Within PBE+D3(BJ), As replacing Te (next to 3 Ta) in TaWSe<sub>2</sub>Te<sub>2</sub> (space group P3m1) (1 in 8) is found to have an electronic DOS in a window of about ±0.4 eV centered on the Fermi energy of 0.472 states/eV per atom. Within optB88-vdW, Ru3Ni2Si10 (space group Immm) is found to have an electronic DOS in a window of about ±0.4 eV centered on the Fermi energy of 0.410 states/eV per atom. Within WC, substitutional Re in bcc Mo (3.12% Re) is found to have an electronic DOS in a window of about ±0.4 eV centered on the Fermi energy of 0.686 states/eV per atom. Within rev-vdW-DF2+U, delafossite AgNiO<sub>2</sub> (space group R-3m) is found to have an electronic DOS in a window of about ±0.4 eV centered on the Fermi energy of 0.403 states/eV per atom, a spin polarization near the Fermi level of 88.21 % and a maximum local spin moment of 1.424 μ_B. In experiments on AgNiO2 (2H hexagonal, charge-ordered sqrt3 x sqrt3 cell, P6322), the ordered moment is 1.522 μB (for Ni, 4 K, neutron powder diffraction).